Calculated properties

* β-tin Si (I41/amd): rSCAN cell volume per atom 15.2 Å³/atom; vs observed: Si (Fd-3m): volume 20.02 Å³/atom (298 K, diffraction)
* V (Im-3m): PBEsol cell volume per atom 13.0 Å³/atom; vs observed: volume 13.82 Å³/atom (diffraction)